First-principles data

Ta5Ga2Ge (I4/mcm) by r2SCAN meta-GGA => mean atomic volume 16.6 A^3/atom
Pt3CuAl (Cmcm) by r2SCAN meta-GGA => net spin moment 0.00 μB per atom
Fe13Si3 (Pm-3m) by r2SCAN meta-GGA => crystallographic density D_x 7.43 g/cc, signed distance to the hull of all other phases (positive above) 17 meV atom⁻¹, energy of cohesion 4.82 eV atom⁻¹, D(E_F) 0.72 per eV per atom
SrIn3 (P63/mmc) by r2SCAN+rVV10 => crystallographic density D_x 6.38 g/cc, signed distance to the hull of all other phases (positive above) 52 meV atom⁻¹, energy of cohesion 2.91 eV atom⁻¹, D(E_F) 0.55 per eV per atom
Pb3SnTe4 (Pm-3m), neutral vacancy on the Te sublattice (VTe), under tellurium-rich conditions by r2SCAN+rVV10 => defect formation enthalpy ΔH_f 2.26 eV
YTe (P63/mmc) by r2SCAN+rVV10 => K_0 67 GPa; vs measured: YTe (Fm-3m): bulk modulus = 67 GPa (powder, high-pressure energy-dispersive XRD)
Ti2MnFe3 (10-11) surface (P63/mmc) by r2SCAN meta-GGA => γ_surf 2.61 J/m2
Ba12PtAu6 (R-3) by r2SCAN meta-GGA => crystallographic density D_x 6.08 g/cc, signed distance to the hull of all other phases (positive above) 21 meV atom⁻¹, energy of cohesion 3.29 eV atom⁻¹, D(E_F) 0.78 per eV per atom
Ca5Ni9P7 (P-6) by r2SCAN+rVV10 => calculated bandgap 0.00 eV
Mg6HfS8 (Fm-3m) by G₀W₀@r2SCAN (with r2SCAN's spin-orbit coupling added) => minimum vertical band gap from one-shot GW with spin-orbit coupling 4.03 eV, calculated G₀W₀+SOC gap difference E_g(direct) − E_g(fundamental) 0.00 eV
Li3LaAs2 (P-3m1) by r2SCAN meta-GGA => modulus of rigidity (G) 42 GPa, E-modulus 100 GPa
ZrCuSiAs (102) surface (P4/nmm) by RPBE => ΔE_S (RPBE) -1.86 eV